{"formula": "Tl3Al", "sg": "No. 187", "case": "at a pressure of 1 GPa", "xc": "LDA", "remark": "doubtful", "average DOS within approximately ±0.2 eV of the Fermi level [states/eV per atom]": 0.334}
{"formula": "Li3Ge", "sg": "No. 225", "case": "with the lattice vectors of In3Ge", "xc": "PW91", "remark": "doubtful", "average DOS within approximately ±0.2 eV of the Fermi level [states/eV per atom]": 0.518}
{"formula": "FeB-type YNi", "sg": "Pnma", "xc": "LDA", "average DOS within approximately ±0.2 eV of the Fermi level [states/eV per atom]": 0.754}
{"formula": "ZrNbTi2Si4", "sg": "No. 47", "case": "at a pressure of 2.5 GPa", "xc": "r²SCAN", "average DOS within approximately ±0.2 eV of the Fermi level [states/eV per atom]": 0.501}
{"formula": "PbSi4C3Ge2", "sg": "No. 160", "case": "at a pressure of 8 GPa", "xc": "r2SCAN+rVV10", "average DOS within approximately ±0.2 eV of the Fermi level [states/eV per atom]": 0.160}
{"formula": "Hf5Al2C3", "sg": "No. 166", "case": "-3.6% isotropic strain within the (0001) plane", "xc": "PBE", "remark": "doubtful", "average DOS within approximately ±0.2 eV of the Fermi level [states/eV per atom]": 0.294}
{"formula": "InBAsSb", "sg": "No. 25", "case": "at a pressure of 1.5 GPa", "xc": "LAK", "average DOS within approximately ±0.2 eV of the Fermi level [states/eV per atom]": 0.359, "Fermi velocity averaged over the Fermi surface [10⁵ m/s]": 7.173}
{"formula": "LiPbSi", "sg": "P63/mmc", "case": "on the lattice of LiPbGe", "xc": "PBE", "remark": "doubtful", "average DOS within approximately ±0.2 eV of the Fermi level [states/eV per atom]": 0.429}
{"formula": "Ti3Nb3C4", "sg": "No. 164", "case": "at a pressure of 2.5 GPa", "xc": "vdW-DF", "average DOS within approximately ±0.2 eV of the Fermi level [states/eV per atom]": 0.465}
{"formula": "MgSn2CdS4", "sg": "No. 65", "case": "at a pressure of 8 GPa", "xc": "LAK", "average DOS within approximately ±0.2 eV of the Fermi level [states/eV per atom]": 0.126}
{"formula": "dimanganese antimonide", "sg": "No. 129", "case": "FM ordering", "experiment": "Mn2Sb (P4/nmm): ordered moment 3.87 μB (single crystal, for Mn, single-crystal neutron diffraction extrapolated to 0 K)", "xc": "r²SCAN", "average DOS within approximately ±0.2 eV of the Fermi level [states/eV per atom]": 0.718, "spin polarization around the Fermi energy [%]": -15.59, "largest atomic spin magnetic moment [μ_B]": 3.597}
{"formula": "MnFePd6", "sg": "No. 123", "case": "with the lattice vectors of MnFeNi6", "xc": "PBEsol", "average DOS within approximately ±0.2 eV of the Fermi level [states/eV per atom]": 0.739, "spin polarization around the Fermi energy [%]": 0.92, "largest atomic spin magnetic moment [μ_B]": 3.315}
{"formula": "niobium metal", "sg": "No. 229", "experiment": "shear modulus 37.27 GPa (bcc), Young's modulus 104.9 GPa (bcc), C11 246 GPa (single crystal, 298 K, adiabatic), C12 134.5 GPa (bcc, single crystal, 300 K, adiabatic)", "xc": "LDA", "average DOS within approximately ±0.2 eV of the Fermi level [states/eV per atom]": 1.447, "Fermi velocity averaged over the Fermi surface [10⁵ m/s]": 5.849, "polycrystalline shear modulus in the Voigt-Reuss-Hill approximation [GPa]": 28.06, "aggregate Young's modulus Y (VRH) [GPa]": 80.39, "elastic modulus C11 [GPa]": 283.5, "elastic modulus C12 [GPa]": 155.1}
{"formula": "LaAg2In", "sg": "Fm-3m", "case": "+1.5% biaxial strain in the (110) plane", "xc": "vdW-DF-C09", "average DOS within approximately ±0.2 eV of the Fermi level [states/eV per atom]": 0.404, "Fermi velocity averaged over the Fermi surface [10⁵ m/s]": 5.905, "total energy per atom referenced to zero strain [meV per atom]": 3.905, "⟨σ_∥⟩ (tension positive) [GPa]": 1.722}
{"formula": "IrCuAl2", "sg": "P4/mmm", "case": "-2% biaxial strain in the (100) plane", "xc": "PBEsol", "average DOS within approximately ±0.2 eV of the Fermi level [states/eV per atom]": 0.312}
{"formula": "PdNi3", "sg": "No. 225", "case": "at a pressure of 3 GPa", "xc": "PBE", "average DOS within approximately ±0.2 eV of the Fermi level [states/eV per atom]": 1.514, "Fermi velocity averaged over the Fermi surface [10⁵ m/s]": 2.484, "spin polarization around the Fermi energy [%]": -64.40, "largest atomic spin magnetic moment [μ_B]": 0.653}
{"formula": "ScGe2GaSe5", "sg": "No. 156", "xc": "rVV10", "remark": "doubtful", "average DOS within approximately ±0.2 eV of the Fermi level [states/eV per atom]": 0.114}
{"formula": "Nb2WCN2", "sg": "No. 6", "xc": "PBEsol", "average DOS within approximately ±0.2 eV of the Fermi level [states/eV per atom]": 0.188}
{"formula": "Ce2GdO3", "sg": "No. 164", "xc": "PBEsol", "remark": "doubtful", "average DOS within approximately ±0.2 eV of the Fermi level [states/eV per atom]": 1.054, "spin polarization around the Fermi energy [%]": -10.96}
{"formula": "HfTi3N4", "sg": "No. 166", "case": "+2% uniaxial deformation along [0001], cell otherwise fixed", "xc": "optB86b-vdW", "average DOS within approximately ±0.2 eV of the Fermi level [states/eV per atom]": 0.397}
{"formula": "ruthenium oxide", "sg": "No. 141", "xc": "WC", "average DOS within approximately ±0.2 eV of the Fermi level [states/eV per atom]": 0.677}
{"formula": "Zr4Al2CN", "sg": "No. 164", "case": "uniaxial strain ∥ [11-20]: -3%", "xc": "PBEsol", "average DOS within approximately ±0.2 eV of the Fermi level [states/eV per atom]": 0.370, "total energy per atom referenced to zero strain [meV per atom]": 11.72, "uniaxial stress σ (positive in tension) [GPa]": -7.459}
{"formula": "SnSi3C2Ge2", "sg": "Pm", "xc": "rSCAN", "average DOS within approximately ±0.2 eV of the Fermi level [states/eV per atom]": 0.034}
{"formula": "CdCr2SiO6", "sg": "No. 164", "xc": "PBEsol", "average DOS within approximately ±0.2 eV of the Fermi level [states/eV per atom]": 0.426, "spin polarization around the Fermi energy [%]": -16.05, "largest atomic spin magnetic moment [μ_B]": 1.890}
{"formula": "WVS4", "sg": "No. 187", "xc": "LDA", "average DOS within approximately ±0.2 eV of the Fermi level [states/eV per atom]": 0.500, "largest atomic spin magnetic moment [μ_B]": 0.002}
{"formula": "PdPtNi6", "sg": "Pmm2", "case": "no spin", "xc": "r²SCAN", "average DOS within approximately ±0.2 eV of the Fermi level [states/eV per atom]": 2.690}
{"formula": "GeTiCSn", "sg": "No. 25", "xc": "LAK", "average DOS within approximately ±0.2 eV of the Fermi level [states/eV per atom]": 0.557, "Fermi velocity averaged over the Fermi surface [10⁵ m/s]": 4.162}
{"formula": "simple cubic Bi", "sg": "Pm-3m", "experiment": "Bi (R-3m): shear modulus 12 GPa (cast); Bi (rhombohedral, R-3m): Young's modulus 32 GPa", "xc": "r²SCAN", "average DOS within approximately ±0.2 eV of the Fermi level [states/eV per atom]": 0.534, "Fermi velocity averaged over the Fermi surface [10⁵ m/s]": 17.61, "polycrystalline shear modulus in the Voigt-Reuss-Hill approximation [GPa]": 20.15, "aggregate Young's modulus Y (VRH) [GPa]": 53.35, "elastic modulus C11 [GPa]": 129.8, "elastic modulus C12 [GPa]": 10.81}
{"formula": "HfNb3N4", "sg": "No. 44", "case": "+2% isotropic strain within the (100) plane", "xc": "r²SCAN", "average DOS within approximately ±0.2 eV of the Fermi level [states/eV per atom]": 0.346, "total energy per atom referenced to zero strain [meV per atom]": 16.80, "⟨σ_∥⟩ (tension positive) [GPa]": 12.21}
{"formula": "ZrWSi2", "sg": "No. 47", "xc": "PBE", "average DOS within approximately ±0.2 eV of the Fermi level [states/eV per atom]": 0.564, "Fermi velocity averaged over the Fermi surface [10⁵ m/s]": 5.353}
{"formula": "TaWMo2N4", "sg": "No. 156", "case": "uniaxial strain ∥ [0001]: -0.5%", "xc": "PBE", "average DOS within approximately ±0.2 eV of the Fermi level [states/eV per atom]": 0.345}
{"formula": "Zr2AsN2", "sg": "No. 139", "case": "at a pressure of 2 GPa", "xc": "LAK", "average DOS within approximately ±0.2 eV of the Fermi level [states/eV per atom]": 0.168}